Computed values

| formula | space group | theory | atomic volume [Å³ per atom] | observed |
|---|---|---|---|---|
| rhombohedral YNiTiS5 | R3 | r2SCAN+rVV10 | 20.4 | - |
| triclinic Ta3O4N | P-1 | r²SCAN | 11.8 | - |
| LaMg2MnGaP4 | Cm | r2SCAN+rVV10 | 20.9 | - |
| monoclinic FePdAs | Pm | r²SCAN | 15.4 | - |
| tetragonal Li6TiSi | P4/mmm | r²SCAN | 21.1 | - |
| monoclinic Ga2Sn2O3 | P21/m | r2SCAN+rVV10 | 15.6 | - |
| monoclinic CaLuV2O6 | P21 | r2SCAN+U | 10.9 | - |
| cubic Sb2O3 | Fd-3m | r2SCAN+rVV10 | 17.1 | volume 17.34 Å³/atom (diffraction) |
| CsZr2F9 | I4/mcm | r2SCAN+rVV10 | 17.6 | - |
| rhombohedral Co3RhSi2 | R-3m | r²SCAN | 11.5 | - |
| monoclinic Ca2CuTaO6 | P21/c | r²SCAN | 11.4 | - |
| LiMoAsS | R3m | r2SCAN+rVV10 | 16.0 | - |